- hexagonal Cu₆GaBi (P-6m2): LAK density of states within about 0.2 eV of the Fermi level 0.288 states/eV per atom
- trigonal InGa₃Al₂N₆ (P3m1), +1.5% equibiaxial strain in (0001): GGA-PBE lattice constant a 3.290 Å, lattice constant c 15.79 Å, density 5.185 g/cm³, mean distance to the nearest neighbour 1.961 Å, shortest distance from Ga to its first shell of neighbours 1.976 Å, longest distance from Ga to its first shell of neighbours 2.002 Å
- fluorite-type ruthenium oxide: r²SCAN density 7.978 g/cm³, mean distance to the nearest neighbour 2.080 Å, lattice constant a 4.803 Å, shortest distance from Ru to another atom 2.080 Å; vs measured: RuO2 (tetragonal, P42/mnm): density 6970 kg/m³ (298 K)
- orthorhombic IrGe (Pnma), -1% equibiaxial strain in (001): r²SCAN lattice constant a 5.514 Å, lattice constant b 3.559 Å, lattice constant c 6.340 Å, density 14.14 g/cm³, mean distance to the nearest neighbour 2.482 Å, shortest distance from Ir to its first shell of neighbours 2.482 Å; vs measured: IrGe (Pnma): a = 5.611, b = 3.49, c = 6.281 Å (diffraction, on the paper's own axes)